Si2GeSn in R3m, +2.4% uniaxial strain along [1-100] by DFT-LDA (remark: without LO-TO splitting) → ω_max(Γ) 385 cm⁻¹
Lu2Pd2Pb in P4/mbm by PET-OMat-S (machine-learned potential) → V/N 21.7 A^3/atom [lab value: volume 21.07 Å³/atom (diffraction)]
alpha-Al2O3, at 15 GPa by MACE-MPA-0+D3(BJ) (machine-learned potential) → V/N 8.1 A^3/atom [lab value: Al2O3 (R-3c) at ambient pressure: volume 8.47 Å³/atom (300 K, diffraction)]
B2AsSb in P3m1, -1.6% biaxial strain in the (0001) plane by DFT (PBE) (remark: without LO-TO splitting) → ω_max(Γ) 665 cm⁻¹
MnCoPd3Ni3 in P-4m2, +3% equibiaxial strain in (100) by PET-OMat-S (machine-learned potential) → energy relative to the unstrained structure 10.31 meV per atom, direction-averaged in-plane stress σ_ip (positive for tension) 3.902 GPa
Ba2PbSnO6 in P4/mmm, +1% biaxial strain in the (001) plane by DFT (PBE) → calculated bandgap 0.00 eV
CuCo2CrO4 in C2/m, +1% equibiaxial strain in (001) by DFT (PBEsol) → V/N 10.0 A^3/atom
ordered Hf0.25Zr0.75N in C2/m, under uniaxial strain of +2.4% in the [010] direction, other dimensions fixed by r2SCAN meta-GGA → calculated bandgap 0.00 eV
InGa2N3 in P3m1 by RPBE → V/N 13.5 A^3/atom
Ta2VC3 in Immm, -2.4% biaxial strain in the (001) plane by r2SCAN+rVV10 → electronic density of states near the Fermi level (within about 0.2 eV) 0.400 states/eV per atom
rock-salt ZrN in Fm-3m by PW91 → electronic density of states near the Fermi level (within about 0.2 eV) 0.343 states/eV per atom, mean carrier speed at the Fermi energy 9.967 10⁵ m/s
NbVO5 in Cm by DFT (PBEsol) → V/N 13.0 A^3/atom
YGaN2 in P-4m2 by PBE0@PBE → calculated minimum direct band gap 3.647 eV
SnPb3O4 in I4mm, -1.2% equibiaxial strain in (001) by SCAN → orientationally averaged effective hole mass (harmonic average) 1.794 mₑ
rock-salt PbTe in Fm-3m by DFT (PBEsol) → lattice parameter along the a axis 6.444 Å, ρ 8.312 g/cm³, average nearest-neighbor distance 3.222 Å [lab value: a = 6.462 Å (298 K), density 8.16 g/cm³ (given as specific gravity)]
HfO2 in P42/nmc by GW (G0W0 from PBE) → calculated minimum direct band gap 6.191 eV [lab value: HfO2 (monoclinic, P21/c): smallest direct gap 5.61 eV (powder, 300 K, diffuse reflectance)]
wurtzite InAs in P6_3mc by DFT (PBE) (remark: doubtful) → modulus of rigidity (Hill average) 23.63 GPa, aggregate Young's modulus Y (VRH) 60.98 GPa, elastic stiffness c11 82.34 GPa, elastic stiffness c12 36.68 GPa, elastic stiffness c13 25.24 GPa, elastic stiffness c33 97.25 GPa [lab value: InAs (F-43m): shear modulus 29.5 GPa (isotropic average of measured elastic constants), Young's modulus 76 GPa (polycrystal)]
LiCa2GaO4 in P4/mmm by PW91 → electronic density of states near the Fermi level (within about 0.2 eV) 0.207 states/eV per atom
PbHfO2F2 in R3m by DFT (PBE) → calculated bandgap 3.47 eV
VSi3C4 in P3m1 by HSE03 → magnetic moment per atom 0.12 μB/atom
B1 YN by r2SCAN+rVV10 → V/N 14.6 A^3/atom [lab value: volume 14.65 Å³/atom (diffraction)]
LiC in Immm, +1.5% strain applied along the [001] axis by DFT (PBE) → V/N 12.0 A^3/atom [lab value: unstrained LiC (Immm): volume 11.99 Å³/atom (diffraction)]
NbMo3S8 in P-6m2, -1.5% strain applied along the [0001] axis by GFN1-xTB (tight binding) (remark: doubtful: it relaxed to a cell whose proportions differ from the given one's by over 8%) → V/N 17.2 A^3/atom
L12 LaPd3 by DFT-LDA → elastic stiffness c44 62.85 GPa, Poisson's ratio (Voigt–Reuss–Hill average) 0.324, isotropic aggregate V_P 4.520 km s⁻¹, transverse elastic wave velocity in the polycrystal 2.307 km s⁻¹, Debye temperature from elastic constants 296.7 K
MnP-type PtSi, +3% (100) biaxial strain, out-of-plane dimension fixed by DFT (PBEsol) → average nearest-neighbor distance 2.431 Å, shortest Pt nearest-neighbour distance 2.431 Å, longest Pt bond length in the first coordination shell 3.015 Å
B2 CoAl in Pm-3m, -0.5% biaxial strain in the (110) plane by r2SCAN meta-GGA → V/N 11.2 A^3/atom
ordered Sn0.5Ge0.5 in C2/m by DFT-LDA → V/N 22.6 A^3/atom
ordered Sn0.375Ge0.375Si0.25 in Pmm2 by DFT (PBEsol) (remark: without LO-TO splitting) → ω_max(Γ) 348 cm⁻¹
CaF2-type NiSi2, -3% strain applied along the [001] axis by DFT (PBEsol) → V/N 13.0 A^3/atom [lab value: unstrained NiSi2 (Fm-3m): volume 13.17 Å³/atom (diffraction)]
ReMoO6 in P4/mnc by DFT-LDA → modulus of rigidity (Hill average) 121.9 GPa, aggregate Young's modulus Y (VRH) 268.1 GPa, ω_max(Γ) of the simulation cell 1035 cm⁻¹, E − E(P4212 ordering) -10.46 meV per atom, Poisson's ratio (Voigt–Reuss–Hill average) 0.099, isotropic aggregate V_P 6.764 km s⁻¹
Hf2Mo2C3 in R3m, +2% equibiaxial strain in (11-20) by DFT (PBE) → V/N 13.1 A^3/atom
ordered Mg0.5Hg0.5S in R3m by PBE+D3 → V/N 24.4 A^3/atom